Calculated properties

* VSrF$_6$ [#12], using the SrMoF$_6$ cell parameters: HSE calculated energy band gap 3.41 eV
* TiZrSe$_2$S$_2$ [#10]: rev-vdW-DF2 calculated energy band gap 0.00 eV
* AlCo$_3$Mo$_2$ [#65]: vdW-DF-cx calculated energy band gap 0.00 eV
* L12 SnPd$_3$, under biaxial strain of -3% in the (001) plane, other dimensions fixed: HSE calculated energy band gap 0.00 eV
* GeS2 [I-42d], +2% biaxial strain in the (100) plane: HSE calculated energy band gap 3.80 eV; vs experiment: unstrained GeS2 (phase not stated): band gap = 3.4 eV
* AgCo$_2$Hf$_2$ [#127]: HSE calculated energy band gap 0.00 eV
* HfZrO$_4$ (HZO) [#88], under biaxial strain of +1% in the (001) plane, other dimensions fixed: HSE06@PBE calculated energy band gap 6.13 eV
* CaGeTe$_2$ [#123]: HSE calculated energy band gap 1.08 eV
* Pb$_4$SrTe$_2$Se$_3$ [#8], using the CaPb$_4$Te$_2$Se$_3$ cell parameters: r²SCAN calculated energy band gap 1.29 eV
* CrAgCuO$_4$ [#82]: SCAN0 calculated energy band gap 2.29 eV
* SnAuAs [#5]: HSE03 (remark: doubtful: the gap is so narrow that the bands may be crossed or inverted) calculated energy band gap 0.14 eV
* TiZnCu$_2$S$_2$Se$_2$ [#42]: optPBE-vdW calculated energy band gap 0.41 eV
* NbHf$_2$TiO$_8$ [#21]: GGA-PBEsol calculated energy band gap 0.00 eV
* C$_4$H$_4$N$_2$O$_3$ [#2]: MGGAC calculated energy band gap 3.18 eV
* Fe$_4$Ca$_4$P$_4$CN$_3$ [#107]: HSE calculated energy band gap 0.00 eV
* La$_3$B$_2$C$_2$As$_2$ [#12]: SCAN calculated energy band gap 0.00 eV
* PdSe$_2$ (palladium diselenide) [#205], uniaxial strain ε = +2% along [010]: HSE calculated energy band gap 0.00 eV; vs experiment: unstrained PdSe2 (layered pentagonal, Pbca): band gap = 0.5 eV (optical transmission and reflection)
* CuCd$_7$ [#69]: HSE12s (remark: doubtful: it relaxed to a cell whose proportions differ from the given one's by over 8%) calculated energy band gap 0.00 eV
* AlIn$_3$Sc$_2$N$_6$ [#156], +2.4% equibiaxial strain in (0001): HSE calculated energy band gap 2.28 eV
* C22H25Br2NO2S2Pb [P-1]: RS-DDH calculated energy band gap 3.53 eV
* SrBaSbBr [#160]: DSH calculated energy band gap 2.13 eV
* Cd$_2$Pd$_4$Mg$_3$ [#164]: vdW-DF-cx calculated energy band gap 0.00 eV
* Bi$_2$SnHg [#123]: MN15-L calculated energy band gap 0.00 eV
* InSc$_2$Te [#194]: HSE calculated energy band gap 0.00 eV
* Ru$_2$As$_2$TeSe [#2]: HSE calculated energy band gap 1.59 eV
* Al$_5$PtCo$_4$ [#123], +1.6% equibiaxial strain in (001): GGA-PBEsol calculated energy band gap 0.00 eV
* CdBa$_2$S$_3$ [#62]: HSE calculated energy band gap 3.12 eV
* MgGeBi$_2$ [#123]: optB88-vdW calculated energy band gap 0.00 eV
* Pb2ZrTiN4 [P4mm], on the lattice of Ba2ZrTiN4: M05-2X calculated energy band gap 3.45 eV
* Ir8Ge [I4/mmm], +3% biaxial strain in the (110) plane: GGA-PBEsol calculated energy band gap 0.00 eV
* Mn2FeAs [F-43m]: HSE (remark: doubtful) calculated energy band gap 0.00 eV
* Mo$_4$TaTi [#65]: SCAN calculated energy band gap 0.00 eV